{"compound": "LiPr2Ni2", "space_group": "Immm", "method": "r2SCAN meta-GGA", "modulus of elasticity in shear [GPa]": 13, "E [GPa]": 37}
{"compound": "Ti2FeCd2", "space_group": "I4/mmm", "method": "r2SCAN meta-GGA", "modulus of elasticity in shear [GPa]": 38, "E [GPa]": 100}
{"compound": "ZnBe4PoTe4", "space_group": "R3m", "method": "r2SCAN+rVV10", "modulus of elasticity in shear [GPa]": 36, "E [GPa]": 88}
{"compound": "PbCu7W8O32", "space_group": "P1", "method": "r2SCAN+U", "modulus of elasticity in shear [GPa]": 48, "E [GPa]": 124}
{"compound": "CuSc3O6", "space_group": "Ibca", "method": "r2SCAN meta-GGA", "modulus of elasticity in shear [GPa]": 64, "E [GPa]": 167}
{"compound": "RuIr2Zn9", "space_group": "P6_3/mmc", "method": "r2SCAN meta-GGA", "modulus of elasticity in shear [GPa]": 51, "E [GPa]": 139}
{"compound": "KZr2O2N", "space_group": "P63/mmc", "method": "r2SCAN meta-GGA", "modulus of elasticity in shear [GPa]": 74, "E [GPa]": 189}
{"compound": "Hf3Zn3N", "space_group": "Fd-3m", "method": "r2SCAN+rVV10", "modulus of elasticity in shear [GPa]": 98, "E [GPa]": 243}
{"compound": "Mg2InTaO6", "space_group": "R3", "method": "DFT (PBEsol)", "modulus of elasticity in shear [GPa]": 79, "E [GPa]": 205}
{"compound": "Sn3O2F2", "space_group": "Cmc21", "method": "r2SCAN+rVV10", "modulus of elasticity in shear [GPa]": 13, "E [GPa]": 34}
{"compound": "zinc(II) sulfide (ZnS)", "space_group": "P6_422", "method": "DFT (PBEsol)", "modulus of elasticity in shear [GPa]": 42, "E [GPa]": 108, "experiment": "ZnS (F-43m): shear modulus 31.5 GPa (295 K, Voigt-Reuss-Hill average of measured elastic constants), Young's modulus 74.5 GPa (Cleartran grade)"}
{"compound": "Ti2ReCoNiGa", "space_group": "P3m1", "method": "r2SCAN meta-GGA", "modulus of elasticity in shear [GPa]": 95, "E [GPa]": 246}
{"compound": "NaBaZrSbO6", "space_group": "R3", "method": "r2SCAN meta-GGA", "modulus of elasticity in shear [GPa]": 97, "E [GPa]": 239}
{"compound": "HfZr3Fe6Al2", "space_group": "Cm", "method": "r2SCAN meta-GGA", "modulus of elasticity in shear [GPa]": 79, "E [GPa]": 197}
{"compound": "Sr3SnSe3S", "space_group": "R3m", "method": "r2SCAN+rVV10", "modulus of elasticity in shear [GPa]": 25, "E [GPa]": 63}
{"compound": "RbNiO2", "space_group": "I-42d", "method": "r2SCAN+U", "modulus of elasticity in shear [GPa]": 26, "E [GPa]": 69}